First-principles data

[PBEsol] tetragonal SrCuO2: cell volume per atom = 12.9 Å3/atom
[OFR2] ordered Mg3Ga0.5Al0.5 (space group Amm2): cell volume per atom = 20.1 Å3/atom
[PBEsol] ZnS (space group P63mc): cell volume per atom = 19.2 Å3/atom [lab value: volume 19.78 Å³/atom (16-layer polytype, diffraction)]
[PET-OMAD-S (machine-learned potential)] HgAl2Te4 (space group I-4): cell volume per atom = 31.6 Å3/atom